| formula | symmetry | system | experimental value | theory | remark | result |
|---|---|---|---|---|---|---|
| ordered Cs<sub>0.5</sub>Li<sub>0.5</sub>Br | #129 | neutral missing Br atom (6-fold site), 32 atoms per supercell | - | DFT-PBEsol | - | calculated width of the largest electronic gap close to E<sub>F</sub> 3.197 eV; calculated ε(lowest unoccupied) − ε(highest occupied) 0.196 eV |
| Sn2GeSi3N8 | Pm | C substituting for N (site 6 of 8), 12.5% C | - | PBE0@PBE | doubtful | calculated width of the largest electronic gap close to E<sub>F</sub> 2.146 eV |
| alpha-LiH2N | I-4 | neutral H vacancy (site 1 of 2), 32-atom cell | - | DFT-PBEsol | - | calculated width of the largest electronic gap close to E<sub>F</sub> 2.177 eV; calculated ε(lowest unoccupied) − ε(highest occupied) 0.580 eV |
| cubic plumbous fluoride | - | - | band gap = 5.0 eV (cubic) | HSE06@PBE | - | calculated width of the largest electronic gap close to E<sub>F</sub> 5.662 eV; calculated ε(lowest unoccupied) − ε(highest occupied) 5.662 eV |
| lanthanum dititanate pyrochlore | - | Sr dopant on a La site, site fraction 1/8 | undoped La2Ti2O7 (monoclinic perovskite, P21): band gap = 3.8 eV | DFT-r2SCAN | doubtful: the moment doesn't fit the electron count, so bands are partly filled on this k-mesh | calculated width of the largest electronic gap close to E<sub>F</sub> 3.157 eV; calculated ε(lowest unoccupied) − ε(highest occupied) 0.000 eV |
| KAgGeF<sub>6</sub> | #216 | In dopant on a Ge site, site fraction 1/4 | - | DFT-PBEsol | - | calculated width of the largest electronic gap close to E<sub>F</sub> 2.051 eV; calculated ε(lowest unoccupied) − ε(highest occupied) 0.000 eV |
| aluminum(III) oxide | #160 | neutral missing O atom (site 2 of 3), 35 atoms per supercell | undoped Al2O3 (α (sapphire), R-3c): band gap = 8.8 eV | DFT-HSE06 | - | calculated width of the largest electronic gap close to E<sub>F</sub> 4.388 eV; calculated ε(lowest unoccupied) − ε(highest occupied) 4.388 eV |
| alpha-cristobalite SiO2 | P41212 | neutral Si vacancy, 24-atom cell | undoped SiO2 (phase not stated): band gap = 9.0 eV (300 K) | DFT-PBEsol | - | calculated width of the largest electronic gap close to E<sub>F</sub> 3.973 eV; calculated ε(lowest unoccupied) − ε(highest occupied) 0.715 eV |
| SnSi5C6 | P3m1 | neutral H interstitial, 48-atom cell | - | DFT-PBEsol | - | calculated width of the largest electronic gap close to E<sub>F</sub> 0.698 eV; calculated ε(lowest unoccupied) − ε(highest occupied) 0.000 eV |
| YScGaN<sub>3</sub> | #156 | neutral Y on the Ga site, 24 atoms per supercell | - | WC | - | calculated width of the largest electronic gap close to E<sub>F</sub> 0.435 eV; calculated ε(lowest unoccupied) − ε(highest occupied) 0.435 eV |
| LuSi<sub>2</sub>TaO<sub>8</sub> | #82 | neutral missing Si atom (site 1 of 2), 24 atoms per supercell | - | HSE06@PBE | - | calculated width of the largest electronic gap close to E<sub>F</sub> 3.057 eV; calculated ε(lowest unoccupied) − ε(highest occupied) 2.420 eV; net spin magnetic moment per cell 4 μ_B; highest spin moment of any atom 0.436 μ_B |
| scheelite-type sodium rhenate(VII) | - | N dopant on an O site, N doping level: 6.25% | - | HSE06@PBE | - | calculated width of the largest electronic gap close to E<sub>F</sub> 2.264 eV; calculated ε(lowest unoccupied) − ε(highest occupied) 1.684 eV; net spin magnetic moment per cell 1 μ_B; highest spin moment of any atom 0.247 μ_B |
| tetragonal hafnium(IV) oxide | - | Cu dopant on a Hf site, site fraction 1/8 | undoped HfO2 (phase not stated): band gap = 5.5 eV | DFT-HSE06 | - | calculated width of the largest electronic gap close to E<sub>F</sub> 4.110 eV; calculated ε(lowest unoccupied) − ε(highest occupied) 1.605 eV; net spin magnetic moment per cell 3 μ_B; highest spin moment of any atom 0.982 μ_B |
| Si18C17As | R3m | - | - | DFT-PBE | - | calculated width of the largest electronic gap close to E<sub>F</sub> 2.029 eV; calculated ε(lowest unoccupied) − ε(highest occupied) 0.000 eV |
| Cs<sub>2</sub>SiSe<sub>4</sub> | #2 | - | - | DFT-PBEsol | - | calculated width of the largest electronic gap close to E<sub>F</sub> 1.898 eV; calculated ε(lowest unoccupied) − ε(highest occupied) 1.898 eV |
| rutile germanium(IV) oxide | - | Bi dopant on a Ge site, site fraction 1/8 | undoped GeO2 (rutile, P42/mnm): band gap = 4.68 eV | DFT-HSE06 | doubtful | calculated width of the largest electronic gap close to E<sub>F</sub> 1.312 eV; net spin magnetic moment per cell 0.000 μ_B; highest spin moment of any atom 0.000 μ_B |
| GaAl<sub>2</sub>N<sub>3</sub> | #8 | neutral missing N atom (site 2 of 6), 36 atoms per supercell | GaAl2N3 (alloy, P63mc): band gap = 4.87 eV (film, optical transmittance and reflectance) | DFT-PBEsol | - | calculated width of the largest electronic gap close to E<sub>F</sub> 2.436 eV; calculated ε(lowest unoccupied) − ε(highest occupied) 0.000 eV |
| Ga8P3As3Sb2 | Pm | - | - | DFT-r2SCAN | - | calculated width of the largest electronic gap close to E<sub>F</sub> 0.480 eV; calculated ε(lowest unoccupied) − ε(highest occupied) 0.480 eV |
| boron nitride | - | Ge dopant on a B site in a sheet, site fraction 1/16 | - | HSE06@PBE | - | calculated width of the largest electronic gap close to E<sub>F</sub> 2.717 eV; calculated ε(lowest unoccupied) − ε(highest occupied) 2.026 eV; net spin magnetic moment per cell 1 μ_B; highest spin moment of any atom 0.180 μ_B |
| ordered Sc<sub>0.5</sub>In<sub>0.5</sub>N | #12 | - | - | DFT (LDA) | - | calculated width of the largest electronic gap close to E<sub>F</sub> 1.372 eV; calculated ε(lowest unoccupied) − ε(highest occupied) 1.372 eV |
| Ce<sub>2</sub>ZrS<sub>6</sub> | #164 | neutral Ce on the Zr site, 36 atoms per supercell | - | PBEsol0 | - | calculated width of the largest electronic gap close to E<sub>F</sub> 1.961 eV; calculated ε(lowest unoccupied) − ε(highest occupied) 1.961 eV |
| monoclinic ZrO2 | P21/c | Hf substituting for Zr, 1 in 8 | undoped ZrO2 (P21/c): band gap = 5.5 eV | DFT-PBE | - | calculated width of the largest electronic gap close to E<sub>F</sub> 3.679 eV; calculated ε(lowest unoccupied) − ε(highest occupied) 3.679 eV |
| CdSnF<sub>6</sub> | #148 | neutral Sn on the Cd site, 32 atoms per supercell | - | PBE0@PBE | - | calculated width of the largest electronic gap close to E<sub>F</sub> 4.203 eV; calculated ε(lowest unoccupied) − ε(highest occupied) 4.203 eV |
| Ti<sub>2</sub>Pt<sub>2</sub>SiGe | #115 | - | - | DFT-PBEsol | - | calculated width of the largest electronic gap close to E<sub>F</sub> 0.873 eV; calculated ε(lowest unoccupied) − ε(highest occupied) 0.873 eV |